formula & space group & measured & method & remark & formation energy [eV/atom] \\
\hline
BaIr2Cu & R3m & - & r2SCAN & - & -0.21 \\
CoCuNi$_{2}$ & #123 & - & optPBE-vdW & - & 0.01 \\
CsCl-type RbI & Pm-3m & RbI (Fm-3m): formation enthalpy = -330 kJ/mol, or -1.7 eV/atom (298 K, thermochemical table) & RPA@r²SCAN & - & -1.86 \\
GaLa$_{4}$Mg$_{3}$ & #166 & - & PET-OMAD-S (machine-learned potential) & - & -0.27 \\
WMoRh2 & I4/mmm & - & rMS-RPBEl & - & -0.21 \\
Hf$_{5}$In$_{3}$Mg$_{3}$Zr & #2 & - & PET-OMAD-S (machine-learned potential) & - & -0.11 \\
Al$_{4}$Au$_{4}$NbV$_{3}$ & #12 & - & r2SCAN & not the ground state & -0.36 \\
CoCu$_{5}$ & #65 & - & HSE06 & - & 0.00 \\